Task: estimate the HSE06 result for TiSn₂O₆ [P4₂/mnm].
Answer: computed E_g^dir 3.54 eV and computed band gap with SOC 3.54 eV

Q: What does the study of doping limits (r2SCAN, against HSE06's band edges) give for K2CeO3 [C2/m]?
A: The n-type doping limit below the conduction band minimum is -0.05 eV.

Q: What does DD-r2SCANH with spin-orbit coupling give for LaSiO₃F [P-62c]?
A: The computed band gap is 9.15 eV.

Q: What does RPBE give for the (102) surface of famatinite In₀.₂₅Ga₀.₇₅As?
A: The DFT (RPBE) adsorption energy for H* is 0.59 eV, the E_ads of OH (RPBE) is 0.76 eV and the E_ads(H) − E_ads(OH) (RPBE) is -0.17 eV.

Q: What does r2SCAN+rVV10 give for GaO(CH₄N₂)(CH₄PO₃N₂)(CH₅PO₃N₂)₂(OH)₂ [P1]?
A: The incompressibility is 26 GPa.

Q: What does r2SCAN give for the (31-1) surface of Fe2Co13 [C2/m]?
A: The work function is 4.26 eV.

Q: What does an estimate of Ce³⁺'s light (PBEsol ΔSCF and a learned potential's force constants) give for Y₂MgS₄ [Pnma]?
A: The estimated Ce³⁺ Stokes shift is 0.29 eV and the est. emission FWHM per band (Ce³⁺ doublet, 300 K) is 211 meV.

Q: What does r2SCAN+rVV10 give for Hf₃C₂ [Fddd]?
A: The net magnetic moment μ is 0.00 μ_B/atom.